monoclinic La2NiZnO6 (lanthanum nickel zinc oxide) (C2/m, monoclinic); vdW-DF-cx; computed band gap: 0.8 eV
triclinic C9H7N5 (P-1, triclinic), at 1.5 GPa; HSE06+D3; computed band gap: 4.6 eV
rhombohedral cadmium sulphide (R-3m, rhombohedral); M06-SX; computed band gap: 2.1 eV; vs experiment: CdS (phase not stated): band gap 2.43 eV (298 K, direct, bulk value)
hexagonal PbCsCO3F (P-6m2, hexagonal); HSE; computed band gap: 4.7 eV; vs experiment: optical gap 4.15 eV (at an unstated temperature, by UV-visible diffuse reflectance)